First-principles data

## La6AsP3Se2 (#5), biaxial ε∥ = +2.4%, (100) plane
PET-OMat-S (machine-learned potential) results
average volume per atom: 28.9 Å³/atom

## gamma-InSe
PBEsol+D3 results
average volume per atom: 28.5 Å³/atom

## Ir2Au (I4/mmm)
PBEsol results
average volume per atom: 15.1 Å³/atom

## HfMo2SiC4 (#156)
SevenNet-l3i5 (machine-learned potential) results
remark: doubtful: it relaxed to a cell whose proportions differ from the given one's by over 8%
average volume per atom: 13.1 Å³/atom

## SrPbWMoO8 (#82)
HSE06 results
average volume per atom: 15.0 Å³/atom

## CsBr2 (#12)
LDA results
average volume per atom: 38.9 Å³/atom

## beta-Ag2Se
PET-OMAD-S (machine-learned potential) results
average volume per atom: 18.9 Å³/atom
lab value: volume 19.80 Å³/atom (diffraction)

## MgTiF6 (Fm-3m)
PBEsol results
average volume per atom: 14.3 Å³/atom

## SiC (#156), biaxial ε∥ = +1.5%, (11-20) plane
r2SCAN+D3(BJ)-ATM results
average volume per atom: 10.5 Å³/atom
lab value: unstrained SiC (24-layer polytype, R3m): volume 10.37 Å³/atom (diffraction)

## ordered La3Tl2Al0.5Ga0.5 (#12)
HSE06 results
average volume per atom: 30.1 Å³/atom

## CaNi2P2 (I4/mmm)
PET-OMat-S (machine-learned potential) results
average volume per atom: 14.3 Å³/atom

## LaAuAl5 (#123)
r2SCAN results
average volume per atom: 20.1 Å³/atom

## NbO (#221)
SOGGA11 results
average volume per atom: 12.3 Å³/atom
lab value: volume 12.44 Å³/atom (diffraction)

## HgMoO4 (#15), uniaxial [100] strain of +0.8%
PET-OMat-S (machine-learned potential) results
average volume per atom: 14.7 Å³/atom
lab value: unstrained HgMoO4 (C2/c): volume 13.58 Å³/atom (diffraction)

## CaHfPt2Sn (#119)
HISS results
average volume per atom: 21.8 Å³/atom

## In2GaAlP4 (Cm), -3.6% biaxial strain in the (100) plane
PET-OMat-S (machine-learned potential) results
average volume per atom: 22.3 Å³/atom

## Zr2C (#164)
r2SCAN+SOC results
average volume per atom: 17.5 Å³/atom

## NaAgLiSb (#186)
r2SCAN results
average volume per atom: 22.0 Å³/atom

## NbRh3 (#221), biaxial ε∥ = -1%, (111) plane
PET-OMat-S (machine-learned potential) results
average volume per atom: 14.6 Å³/atom
lab value: unstrained NbRh3 (Pm-3m): volume 14.34 Å³/atom (diffraction)

## K2NiF4-type Rb2MgF4 (I4/mmm)
r2SCAN results
average volume per atom: 16.2 Å³/atom

## LiNbFeSn (#216)
MACE-MPA-0 (machine-learned potential) results
average volume per atom: 14.2 Å³/atom

## RbTlCuAuI4 (#5), uniaxial [100] strain of -0.5%
r2SCAN results
average volume per atom: 39.8 Å³/atom

## ordered Mg0.5Cd0.5GeP2 (#82)
PET-OMat-S (machine-learned potential) results
average volume per atom: 22.8 Å³/atom

## CoPt (#51)
r2SCAN results
average volume per atom: 13.4 Å³/atom
lab value: CoPt (P4/mmm): volume 13.34 Å³/atom (diffraction)

## RhNbO4 (#109)
r2SCAN+rVV10 results
average volume per atom: 11.1 Å³/atom

## TaV2SiC4 (P3m1), +1% biaxial strain in the (10-10) plane
r2SCAN results
average volume per atom: 11.9 Å³/atom

## MgTiRhTl (F-43m)
HSE06 results
average volume per atom: 16.8 Å³/atom

## CsNa2Bi (#59)
HSE06 results
average volume per atom: 41.4 Å³/atom

## chalcopyrite CuGaSe2
r2SCAN results
average volume per atom: 21.8 Å³/atom
lab value: volume 21.76 Å³/atom (293 K, diffraction)

## LiSi (P3m1)
r2SCAN+D3(BJ) results
average volume per atom: 16.6 Å³/atom
lab value: LiSi (I41/a): volume 15.70 Å³/atom (293 K, diffraction)

## CuTl2PSe2 (#119)
PET-OMat-S (machine-learned potential) results
average volume per atom: 27.2 Å³/atom

## CsLiSnBr4Cl2 (#5)
PBEsol results
average volume per atom: 34.8 Å³/atom